Simulation summary

formula & space group & case & functional & calculated E$_g$ [eV] & measured \\
\hline
chalcopyrite copper gallium telluride & - & - & DD-r2SCANH with spin-orbit coupling & 1.08 & band gap 1.18 eV (chalcopyrite) \\
defect chalcopyrite mercury gallium telluride & - & - & HSE & 1.47 & - \\
NaYSe2 & R-3m & - & HSE & 2.68 & - \\
phosphorus tetroxide (P$_4$O$_8$) & #15 & - & an optimally tuned hybrid & 7.73 & - \\
Al2BiS4 & P4/nnc, no. 126 & - & HSE06 with spin-orbit coupling & 2.38 & - \\
normal spinel magnesium orthostannate & - & - & HSE & 3.77 & - \\
CuZn$_2$AlSe$_4$ & #121 & - & r²SCAN & 1.47 & - \\
Bi$_{15}$Mg$_{32}$VO$_{72}$ & #143 & - & r²SCAN & 1.85 & - \\
Ca$_3$V$_5$O$_{12}$ & #230 & - & r²SCAN & 0.00 & - \\
Ag$_2$InGaO$_4$ & #10 & - & HSE & 1.67 & - \\
TaNiP & #62 & - & HSE & 0.00 & - \\
Na$_3$BiO$_4$ & #13 & - & an optimally tuned hybrid with spin-orbit coupling & 3.38 & band gap 2.61 eV (monoclinic, powder) \\
Au$_{32}$O & #221 & non-spin-polarized & r²SCAN & 0.00 & - \\
Cs16Ag8Sc7GaBr48 & Fm-3m & - & HSEsol & 3.07 & - \\
Al2Te3 & Cc & - & HSE & 2.17 & Al2Te3 (phase not stated): band gap 2.5 eV \\
Cu2BeSnTe4 & I-4 & - & HSEsol & 0.86 & - \\